Computed values

Task: estimate the PBEsol result for Pt3Fe [I4/mmm] (-0.75% biaxial strain in the (001) plane).
Answer: volume 14 Å³/atom
Experiment gives unstrained Pt3Fe (Pm-3m) a volume of 14.42 Å³/atom (diffraction).

Q: What does PBEsol give for Tl2MnSiS4 [I-42m]?
A: The volume is 23 Å³/atom.

Task: estimate the SevenNet-0 (machine-learned potential) result for K2CP2 [I4/mmm].
Answer: volume 43 Å³/atom

Q: What does r2SCAN give for PtPdRb2O4 [Amm2]?
A: The volume is 22 Å³/atom.